| compound | space group | case | experiment | functional | remark | result |
|---|---|---|---|---|---|---|
| MgZrTa2O8 | P2 | neutral Mg-on-Ta antisite (site 2 of 2), 24-atom cell | - | r²SCAN+D3(BJ) | - | net spin moment of the cell 3 μB; largest spin moment on one atom 0.771 μB |
| triclinic Sr₂Ca₃Pd₂ | P1̄ | - | - | PET-MAD-S 1.6 (machine-learned potential) | - | volume 33 Å³/atom |
| tetragonal Zr₄AgZn | P4/mmm | (110) facet, film 9.2 angstroms in thickness | - | r2SCAN | - | surface energy 1.8 J/m2 |
| rhombohedral Lu₃TeSe₂H₃ | R32 | - | - | r²SCAN+rVV10 | doubtful: it includes the strain energy of another functional's geometry | formation energy -1.4 eV/atom |
| orthorhombic ScCuB | Cmcm | Vac_B× center, relative to the pure elements, supercell of 30 atoms | - | HSE06 | doubtful: it includes the strain energy of another functional's geometry | formation energy 2.7 eV |
| tetragonal K₂OsO₂Cl₄ | I4/mmm | Te_Cl center, substituted fraction x = 1/16 | - | r²SCAN+D3(BJ) | - | net spin moment of the cell 1 μB; largest spin moment on one atom 0.392 μB |
| tetragonal Ti₂MoP₂ | P4/mbm | - | - | r2SCAN | - | density of states within about 0.4 eV of the Fermi level 0.559 states/eV per atom; shear modulus (Hill average) 107.6 GPa; Young's modulus (Hill average) 269.2 GPa; elastic constant C11 319.6 GPa; elastic constant C12 96.88 GPa; elastic constant C13 125.4 GPa |
| rhombohedral Al₆C₃N₂ | R3̄m | As_Al center (next to 3 C), substituted fraction x = 1/18 | - | MACE-MPA-0 (machine-learned potential) | - | substitution energy 1.2 eV |
| scheelite-type SrMoO₄ | - | Co_Mo center, substituted fraction x = 1/8 | - | SOGGA | - | net spin moment of the cell 1.002 μB; largest spin moment on one atom 0.488 μB |
| hexagonal ScPt₂Zn₃ | P6/mmm | Ta_Sc center, substituted fraction x = 1/6 | - | r2SCAN | - | density of states within about 0.4 eV of the Fermi level 0.441 states/eV per atom |
| hexagonal MoTe₂ | - | Se_Te center, 25% Se-doped | undoped MoTe2 (2H, P63/mmc): band gap 0.88 eV (300 K, infrared measurement at ambient conditions) | LDA | - | computed widest gap near the Fermi level 0.391 eV; computed gap between filled and empty levels 0.391 eV |
| tetragonal Tl₆SBr₄ | P4/mnc | Cd_Tl center (site 1 of 2), substituted fraction x = 1/24 | - | HISS | - | computed widest gap near the Fermi level 1.025 eV; computed gap between filled and empty levels 1.021 eV; net spin moment of the cell 1 μB; largest spin moment on one atom 0.239 μB |